DFT results

With r2SCAN+rVV10, we obtain for CsCuS (space group P63/mmc) a volume per atom of 25 A^3/atom.

Calculations on S (space group R-3) with rev-vdW-DF2 yield a volume per atom of 23 A^3/atom. Experimentally, it has a volume of 23.56 Å³/atom (183 K, diffraction).